First-principles data

| Formula | Symmetry | System | Functional | Remark | Result | experiment |
|---|---|---|---|---|---|---|
| BaCo2F6 | P-31m | - | PBEsol+SOC | - | maximum atom-resolved spin moment 2.674 μB; maximum on-site orbital magnetic moment (absolute value) 0.159 μB | - |
| Hf2TaTiO8 | C222 | - | HSE | - | maximum atom-resolved spin moment 0.868 μB | - |
| O8U3 | #65 | +2.25% biaxial strain in (010), no Poisson relaxation | HSE | - | maximum atom-resolved spin moment 0.854 μB; strain energy per atom 20.75 meV per atom; ⟨σ_∥⟩ (tension positive) 9.251 GPa | - |
| Br6MgV | #148 | - | HSEsol | doubtful: the run may have ended in a false, metastable or unconverged electronic or spin state | maximum atom-resolved spin moment 1.650 μB | - |
| Cu3NiO6 | #65 | - | HSE | - | maximum atom-resolved spin moment 1.092 μB | - |
| CrO4V | #12 | - | HSE | - | maximum atom-resolved spin moment 2.501 μB | CrO4V (Cmcm): ordered moment = 2.1 μB (powder, for Cr, 4.2 K, low-resolution neutron diffraction) |
| S2Se4V2W | #156 | ferromagnetic | SCAN+rVV10 | - | maximum atom-resolved spin moment 1.112 μB | - |
| CrRbSe2 | #166 | 90° magnetic spiral | PBEsol+U | - | maximum atom-resolved spin moment 3.135 μB; E − E(FM start) 90.51 meV per Cr atom | - |
| FeGaO3 | #194 | parallel spins | r²SCAN | - | maximum atom-resolved spin moment 4.170 μB | FeGaO3 (Pc2_1n, Pna21): ordered moment = 4.5 μB (for Fe, Fe2 site) |
| CsMnCl3 | Pm-3m | +3% biaxial strain in the (001) plane | LDA | - | maximum atom-resolved spin moment 4.118 μB; magneto-crystalline anisotropy energy per atom (positive values indicate an easy axis) -0.006 meV per atom; magnetocrystalline anisotropy constant K (K > 0 for an easy axis) -0.038 MJ/m³; element-resolved orbital moment for the most magnetic element 0.009 μB; strain energy per atom 8.311 meV per atom; ⟨σ_∥⟩ (tension positive) 2.147 GPa | - |
| Se4Te2VW2 | #156 | - | HSE06+D3(BJ) | - | maximum atom-resolved spin moment 1.290 μB | - |
| Ce3Pt4Ge2Si2 | Immm | at 6 GPa | TM | - | maximum atom-resolved spin moment 0.502 μB | - |
| GdO4Sb | #13 | - | r²SCAN | - | maximum atom-resolved spin moment 6.750 μB | - |
| Hf2NbO8Ti | #21 | - | HSE | - | maximum atom-resolved spin moment 0.742 μB | - |
| CaMnSb2 | #129 | (001) in-plane biaxial strain of +1.5% | HSE | - | maximum atom-resolved spin moment 4.300 μB | - |
| Ba3V2O6 | I4/mmm | - | GGA-PBEsol | doubtful: two programs disagree under PBEsol | maximum atom-resolved spin moment 1.087 μB | - |
| NiTa2O6 | Cmmm | - | HSE | not the ground state | maximum atom-resolved spin moment 1.731 μB | NiTa2O6 (tri-rutile, P42/mnm): ordered moment = 1.93 μB (for Ni, 2 K, neutron powder diffraction) |
| Cl6Cr2Mg | #12 | - | r²SCAN | - | maximum atom-resolved spin moment 3.584 μB | - |
| MoSe6V2 | #187 | - | HSE | - | maximum atom-resolved spin moment 1.274 μB | - |
| H6LiMnTl2 | #164 | - | r²SCAN | - | maximum atom-resolved spin moment 1.712 μB; element-resolved orbital moment for the most magnetic element -0.018 μB | - |
| Br6K2V | #225 | ↑↓↑↓ spin stacking of (001) planes | mBEEF | - | maximum atom-resolved spin moment 1.187 μB | - |
| rhombohedral perovskite CrLaO3 | - | - | GGA-PBEsol | - | maximum atom-resolved spin moment 2.529 μB | CrLaO3 (Pnma): ordered moment = 2.8 μB (powder, for Cr, neutron diffraction) |
| MgMnSe2 | #115 | at 1.5 gigapascals | r²SCAN | - | maximum atom-resolved spin moment 4.301 μB | - |
| In2NiO4 spinel | - | ↑↓↑↓ spin stacking of (001) planes | r²SCAN | - | maximum atom-resolved spin moment 1.644 μB | - |